Calculated properties

Task: estimate the HSE06@PBE result for a (001)-oriented surface of wulfenite (lead(II) molybdate) (I4₁/a) (thickness t = 6.0 Å).
Answer: calculated energy gap 4.43 eV

Q: What does PBEsol give for luzonite-type InGa₃P₄ (P4̄3m) (remark: doubtful)?
A: The Debye temperature from elastic wave velocities is 387.9 K.

Q: What does r2SCAN give for Ag1 Zn2 (P6₃/mmc)?
A: The lattice constant a is 5.087 Å, the c-axis length is 8.039 Å, the mass per unit volume is 8.798 g cm⁻³, the ⟨dNN⟩ is 2.616 Å and the shortest interatomic distance is 2.468 Å.

Q: What does PET-OMat-S (machine-learned potential) give for Ba1 S3 Ta1 (P6₃/mmc)?
A: The average volume per atom is 24.3 Å^3/atom.
In the lab, it shows a volume of 23.31 Å³/atom (diffraction).

Q: What does LDA give for Al1 In5 Sb6 (Pm)?
A: The lattice constant a is 7.817 Å, the lattice constant b is 4.549 Å and the c-axis length is 11.09 Å.

Task: estimate the LDA result for neutral selenium on the molybdenum site (SeMo) (next to 6 Se) in Mo2 Se3 Te1 (Pmn2₁) (24-atom supercell, referenced to the pure elements) (remark: doubtful: it includes the strain energy of another functional's geometry).
Answer: defect formation enthalpy ΔHf 4.92 eV

Q: What does r2SCAN give for Hf1 N6 Ta3 Ti2 (Pmm2)?
A: The electronic density of states near the Fermi level (within about 0.4 eV) is 0.385 states/eV per atom.

Q: What does PBEsol give for substitutional cadmium on the indium site (CdIn) in rock-salt indium monoselenide (Fm3̄m) (1-in-16 replacement)?
A: The electronic density of states near the Fermi level (within about 0.4 eV) is 0.418 states/eV per atom.

Task: estimate the PBEsol result for a (112̄0)-oriented surface of Ge3 Si2 Sn1 (P3m1) (H-terminated 8.0 Å slab).
Answer: ionization energy 4.49 eV

Task: estimate the PET-OMat-S (machine-learned potential) result for Nb1 S1 Se3 Te4 W3 (Pm) (remark: doubtful: it includes the strain energy of another functional's geometry).
Answer: mixing energy relative to NbW₃Se₄Te₄ and NbW₃S₄Te₄ in the Pm structure 1.053 meV atom⁻¹

Task: estimate the SCAN result for a neutral silicon vacancy (VSi) (site 3 of 9) in Ge1 Si9 (P1) (30 atoms per supercell).
Answer: calculated electronic gap between occupied and empty levels 0.000 eV

Task: estimate the HSE06 result for a 2D sheet of As1 Cd2 I1 (P3m1) (thickness of 2 layers) (remark: doubtful).
Answer: conduction band minimum below the vacuum level 3.65 eV

Task: estimate the PBE+D3(BJ) result for a 2D sheet of Nb1 Se4 W1 (Cm) (number of layers: 1).
Answer: ⟨dNN⟩ 2.551 Å, thickness t measured between outermost atomic centres 3.434 Å, lattice constant a 3.367 Å and lattice constant b 5.827 Å

Q: What does LDA give for a (112̄0)-oriented surface of Ge1 Se1 Sn1 Te1 (R3m) (thickness t = 6.3 Å)?
A: The surface energy σ is 0.51 J/m².

Task: estimate the PBE result for Ge1 Li2 Se3 (Cc).
Answer: electron band mass 0.38 m0

Q: What does rigid-ion Morse (force field) give for a (100)-oriented surface of zirconium titanate (ZrTiO₄) (I4̄m2) (thickness t = 5.8 Å)?
A: The surface energy σ is 1.74 J/m².

Q: What does PBE+D3(BJ) give for a sheet of 3R-NbS2 (R3m) (4 layers)?
A: The ⟨dNN⟩ is 2.466 Å, the thickness t measured between outermost atomic centres is 20.90 Å and the average interlayer spacing is 5.919 Å.

Task: estimate the AM05 result for Hf3NbTi4Si8 (Pmm2) (remark: doubtful: it includes the strain energy of another functional's geometry).
Answer: formation enthalpy -0.57 eV atom⁻¹

Q: What does PBEsol+D3 give for a neutral oxygen vacancy (VO) in bismuth oxyselenide (Bi₂O₂Se) (I4/mmm) (25-atom supercell, referenced to the pure elements) (remark: doubtful: it includes the strain energy of another functional's geometry)?
A: The defect formation enthalpy ΔHf is 3.34 eV.

Q: What does LDA give for a (100)-oriented surface of Co1 Ni2 Si6 (Immm) (thickness t = 7.5 Å)?
A: The surface energy σ is 1.71 J/m².

Q: What does r2SCAN+rVV10 give for neutral tantalum on the niobium site (TaNb) in Nb1 Ta3 (Fm3̄m) (Ta-rich case, periodic cell with 32 atoms)?
A: The defect formation enthalpy ΔHf is 0.01 eV.

Task: estimate the rigid-ion Morse (force field) result for Mg1 O8 Sn2 Zn3 (R3̄m).
Answer: bulk modulus 156 GPa

Q: What does PBEsol give for Au3In (Fmmm)?
A: The average volume per atom is 17.9 Å^3/atom.
Experimentally, Au3In (Pmmn) has a volume of 17.98 Å³/atom (diffraction).

Q: What does PBEsol give for the (11-20) surface of TiP-type ZrAs (P63/mmc) (5.7 Å film)?
A: The calculated energy gap is 0.00 eV.
In experiments on bulk ZrAs (P63/mmc), the band gap is 0 eV (metallic, no gap).

Q: What does r2SCAN give for the (11-20) surface of CuPt-ordered GaAlAs2 (R3m) (10.1 Å film)?
A: The surface energy σ is 0.80 J/m².

Q: What does optB86b-vdW give for InAl2As3 (P3m1)?
A: The calculated energy gap is 0.62 eV.

Q: What does PBEsol give for a (112̄0)-oriented surface of C2 Nb1 Si1 (R3m) (thickness t = 8.0 Å)?
A: The surface energy σ is 1.94 J/m².

Task: estimate the PBE+D3(BJ) result for a 2D sheet of Nb1 Pd1 S6 Ta1 (Cm) (number of layers: 1).
Answer: formation enthalpy -0.84 eV atom⁻¹

Q: What does revPBE+D3(BJ) give for a neutral B vacancy in InBAl2Sb4 (Pmm2) (32-atom cell)?
A: The electronic density of states near the Fermi level (within about 0.4 eV) is 0.255 states/eV per atom.

Q: What does PBE give for a (0001)-oriented surface of C40 molybdenum disilicide (thickness t = 8.8 Å)?
A: The workfunction is 4.17 eV.
Experiment gives MoSi2 (I4/mmm) a work function of 4.73 eV.

Q: What does PBE give for a neutral aluminum vacancy (VAl) in Al1 Cu1 (P6̄m2) (Cu-rich case, periodic cell with 36 atoms)?
A: The defect formation enthalpy ΔHf is 0.20 eV.

Task: estimate the rev-vdW-DF2 result for Be1 Br1 Cl1 (Ima2).
Answer: average volume per atom 24.1 Å^3/atom